Calculated properties

When La5Si3 (I4/mcm) is measured, the volume is 28.05 Å³/atom (diffraction). With PET-MAD-S 1.6 (machine-learned potential), we obtain for tetragonal La5Si3 (No. 140) a cell volume per atom of 27.4 Å³ per atom.
With r²SCAN, we obtain for ε-ZrH2 an elastic-constant Debye temperature TD of 354.6 K.
Calculations on tetragonal Ba2PbTiO6 (No. 99) with WC (remark: doubtful: it includes the strain energy of another functional's geometry) yield a formation enthalpy of -2.46 eV/atom.
With PBEsol, we obtain for MnFe2Pd4Ni5 (Pmm2) (+1% biaxial strain in the (001) plane) a cell volume per atom of 12.4 Å³ per atom.